DFT results

Within HSE12, a neutral Se-site vacancy (VSe) (site 2 of 6) in ordered CdS0.25Se0.75 (No. 6) (32-atom cell) is found to have a computed widest DOS gap near the Fermi level E_F of 2.074 eV and a computed energy gap between occupied and unoccupied states of 2.074 eV.
Within DD-r²SCANH, O-site P (PO) (site 4 of 4) in InLiO8W2 (No. 15) (1 in 32) is found to have a computed widest DOS gap near the Fermi level E_F of 2.972 eV, a computed energy gap between occupied and unoccupied states of 2.972 eV, a total spin magnetic moment of the cell of 1 Bohr magnetons and a largest local spin magnetic moment μ_spin of 0.481 Bohr magnetons.
Cs2PtCl2Br2 (Pmm2) was studied in LDA, where its computed widest DOS gap near the Fermi level E_F equals 1.767 eV and its computed energy gap between occupied and unoccupied states equals 1.767 eV.
Within HSE06, Al-site Ge (GeAl) (site 2 of 3) in Al3Ga3N7Sc (No. 8) (1 in 9) is found to have a computed widest DOS gap near the Fermi level E_F of 3.749 eV and a computed energy gap between occupied and unoccupied states of 0.000 eV.
Within r2SCAN, a neutral Se-site vacancy (VSe) in ordered PbSe0.25Te0.75 (No. 12) (48-atom cell) is found to have a computed widest DOS gap near the Fermi level E_F of 0.822 eV and a computed energy gap between occupied and unoccupied states of 0.822 eV.
O-site N (NO) in IrK4O4 (No. 12) (1 in 16) was studied in PBEsol (remark: doubtful), where its computed widest DOS gap near the Fermi level E_F equals 0.309 eV.
Within B3PW91, a neutral Mg-on-Ga antisite (site 2 of 2) in Mg3Ga2Si3N8 (P-4) (32-atom cell) is found to have a computed widest DOS gap near the Fermi level E_F of 3.874 eV, a computed energy gap between occupied and unoccupied states of 0.000 eV, a total spin magnetic moment of the cell of 1 Bohr magnetons and a largest local spin magnetic moment μ_spin of 0.156 Bohr magnetons.
Within r2SCAN, S-site As (AsS) (site 4 of 6) in ordered SnS1.5Se0.5 (No. 156) (1 in 18) is found to have a computed widest DOS gap near the Fermi level E_F of 0.292 eV and a computed energy gap between occupied and unoccupied states of 0.292 eV.
Bi2O6SnSr (No. 146) was studied in vdW-DF3-opt2, where its computed widest DOS gap near the Fermi level E_F equals 2.909 eV and its computed energy gap between occupied and unoccupied states equals 2.909 eV.
Within TM, As-site Ge (GeAs) (site 4 of 6) in As6Ga8PSb (No. 8) (8.33% Ge) is found to have a computed widest DOS gap near the Fermi level E_F of 0.395 eV and a computed energy gap between occupied and unoccupied states of 0.000 eV.
Within HSE06, Ca substituting for Mg in Mg2C3 (C2/m) (1 in 24) is found to have a computed widest DOS gap near the Fermi level E_F of 2.208 eV and a computed energy gap between occupied and unoccupied states of 2.208 eV.
Within r²SCAN+D3(BJ), thortveitite-type Sc2Ge2O7 (C2/m) is found to have a computed widest DOS gap near the Fermi level E_F of 5.069 eV and a computed energy gap between occupied and unoccupied states of 5.069 eV.
A neutral Rb-site vacancy (VRb) in BMgO3Rb (No. 198) (24-atom cell) was studied in WC, where its computed widest DOS gap near the Fermi level E_F equals 4.774 eV and its computed energy gap between occupied and unoccupied states equals 0.000 eV.
In-site Lu (LuIn) in corundum-type In2O3 (No. 167) (1 in 12) was studied in r2SCAN, where its computed widest DOS gap near the Fermi level E_F equals 1.960 eV and its computed energy gap between occupied and unoccupied states equals 1.960 eV. When undoped In2O3 (corundum (α), R-3c) is measured, the optical gap is 3.7 eV.
Within r²SCAN+D3(BJ)-ATM, a neutral I-on-Br antisite (IBr) in AlBrI2 (No. 8) (36-atom cell) is found to have a computed widest DOS gap near the Fermi level E_F of 2.865 eV and a computed energy gap between occupied and unoccupied states of 2.865 eV.
Within B3LYP, neutral interstitial Cl (Cl_{i}) in Cl4W (No. 12) (40-atom cell) (remark: doubtful) is found to have a computed widest DOS gap near the Fermi level E_F of 1.139 eV and a computed energy gap between occupied and unoccupied states of 1.139 eV.
RbTlI2 (R3m) was studied in HSE06, where its computed widest DOS gap near the Fermi level E_F equals 3.676 eV and its computed energy gap between occupied and unoccupied states equals 3.676 eV.
Within HSE06, neutral interstitial H (H_{i}) in MgSeTe2Zn2 (No. 156) (24-atom cell) is found to have a computed widest DOS gap near the Fermi level E_F of 1.707 eV and a computed energy gap between occupied and unoccupied states of 0.000 eV.
F6Na3Sc (No. 14) was studied in PBE0-1/3, where its computed widest DOS gap near the Fermi level E_F equals 10.98 eV and its computed energy gap between occupied and unoccupied states equals 10.98 eV.
Within BLYP, GeS2 (No. 7) is found to have a computed widest DOS gap near the Fermi level E_F of 2.382 eV and a computed energy gap between occupied and unoccupied states of 2.382 eV. As measured, GeS2 (amorphous) has an optical gap of 3.15 eV.
Within r2SCAN, LaO5SiY (No. 7) is found to have a computed widest DOS gap near the Fermi level E_F of 5.341 eV and a computed energy gap between occupied and unoccupied states of 5.341 eV.
N-site S (SN) (site 4 of 4) in N7Sc6Y (No. 71) (1 in 14) was studied in HSE06, where its computed widest DOS gap near the Fermi level E_F equals 0.886 eV and its computed energy gap between occupied and unoccupied states equals 0.000 eV.
A neutral Rb-site vacancy (VRb) in LuO2Rb (No. 194) (32-atom cell) was studied in PBEsol, where its computed widest DOS gap near the Fermi level E_F equals 3.568 eV and its computed energy gap between occupied and unoccupied states equals 0.000 eV.
F6Li2Sn (No. 136) was studied in PBEsol, where its computed widest DOS gap near the Fermi level E_F equals 5.049 eV and its computed energy gap between occupied and unoccupied states equals 5.049 eV.
Within HSE06, a neutral H interstitial in Cu2HgI4 (P-42m) (28-atom cell) is found to have a computed widest DOS gap near the Fermi level E_F of 1.224 eV, a computed energy gap between occupied and unoccupied states of 1.224 eV, a total spin magnetic moment of the cell of 1 Bohr magnetons and a largest local spin magnetic moment μ_spin of 0.222 Bohr magnetons. In experiments on Cu2HgI4 (I-42m), the band gap is 1.96 eV (film, optical measurement).
Within HSE06, Se-site Cl (ClSe) (next to 3 Mg and 1 Zn) in MgS4Se2Zn5 (No. 156) (1 in 6) is found to have a computed widest DOS gap near the Fermi level E_F of 2.358 eV and a computed energy gap between occupied and unoccupied states of 0.000 eV.
Cu-site Al (AlCu) in B2CuO5Ra (No. 5) (12.5% Al) was studied in HSE06 (remark: doubtful: the cell's symmetry or starting geometry may have kept it from a lower structure), where its computed widest DOS gap near the Fermi level E_F equals 2.643 eV.
Bi-site Sb (SbBi) in BiCsO2 (No. 15) (1 in 8) was studied in PBEsol, where its computed widest DOS gap near the Fermi level E_F equals 2.207 eV and its computed energy gap between occupied and unoccupied states equals 2.207 eV.
A neutral Te interstitial in SnGe5Te6 (Cm) (36-atom cell) was studied in HSE06, where its computed widest DOS gap near the Fermi level E_F equals 0.268 eV and its computed energy gap between occupied and unoccupied states equals 0.268 eV.
Cu-site Hg (HgCu) in 3R delafossite CuO2Y (1 in 7) was studied in HSE06, where its computed widest DOS gap near the Fermi level E_F equals 1.139 eV, its computed energy gap between occupied and unoccupied states equals 1.012 eV, its total spin magnetic moment of the cell equals 1 Bohr magnetons and its largest local spin magnetic moment μ_spin equals 0.205 Bohr magnetons. As measured, undoped CuO2Y (phase not stated) has an optical gap of 3.5 eV.
Within r²SCAN-L, Al-site Ga (GaAl) in AlB2P3 (No. 25) (1 in 8) is found to have a computed widest DOS gap near the Fermi level E_F of 0.731 eV and a computed energy gap between occupied and unoccupied states of 0.731 eV.
A neutral Li-on-Mn antisite (LiMn) in LiMnSb (No. 129) (24-atom cell) was studied in HSE06 (remark: doubtful: the moment doesn't fit the electron count, so bands are partly filled on this k-mesh), where its computed widest DOS gap near the Fermi level E_F equals 0.963 eV, its computed energy gap between occupied and unoccupied states equals 0.000 eV, its total spin magnetic moment of the cell equals 4.25 Bohr magnetons and its largest local spin magnetic moment μ_spin equals 4.374 Bohr magnetons.